formula  symmetry  case  functional  remark  result  measured
hexagonal Ti2Zn  P-62m  at the lattice parameters of Ti2Al  hybrid DFT (HSE06)  -  density of states within about 0.2 eV of the Fermi level 0.841 states/eV per atom  -
A15 Ta3Ge  -  -  DFT (r2SCAN)  -  volume 17.0 Å³ per atom  -
trigonal PdIr2Si2  P-3m1  -  DFT-PBEsol  -  density of states within about 0.2 eV of the Fermi level 0.551 states/eV per atom; elastic constant C11 315.6 GPa; elastic constant C12 214.1 GPa; elastic constant C13 179.4 GPa; elastic constant C44 17.91 GPa; Drude plasma energy (mean over directions) 5.012 eV  -
tetragonal BaSr2GaO  P4/mmm  -  revTPSS  -  volume 28.4 Å³ per atom  -
tetragonal SrMgPdGe2  I-4m2  -  PET-MAD-S 1.6 (machine-learned potential)  -  lowest optical phonon at the zone centre (negative if imaginary) 77.68 cm⁻¹  -
trigonal Sn2GeSi9  P3m1  -  DFT (r2SCAN)  -  lowest optical phonon at the zone centre (negative if imaginary) 42.05 cm⁻¹  -
monoclinic CoAs2  -  uniaxial [010] strain of -1%  DFT (r2SCAN)  -  lattice constant a 5.896 Å; lattice constant b 5.788 Å; lattice constant c 5.948 Å; density 7.590 g/cm³; mean distance to the nearest neighbour 2.319 Å; shortest distance from Co to its first shell of neighbours 2.298 Å  CoAs2 (P21/c): a = 5.911, b = 5.868, c = 5.959 Å (powder, on the paper's own axes); unstrained CoAs2 (monoclinic, P21/c): density 7.2 g/cm³ (298 K)
monoclinic ordered La2GaSi1.5Ge1.5  C2  -  hybrid DFT (HSE06)  -  volume 22.8 Å³ per atom  -
tetragonal Ag2LaPtGa  I4mm  -  DFT-PBEsol  without LO-TO splitting  highest zone-center phonon frequency 229 cm⁻¹  -
rhombohedral NaLi2WO3F3  R3  -  hybrid DFT (HSE06)  -  calculated band gap 6.32 eV  -
tetragonal CsAgH2I4  I422  -  PET-MAD-S 1.6 (machine-learned potential)  -  volume 33.7 Å³ per atom  -
1T-NbSe2  -  pressure: 4 GPa  HSE06+D3(BJ)  -  volume 18.8 Å³ per atom  NbSe2 (P-6m2) at ambient pressure: volume 22.24 Å³/atom (diffraction)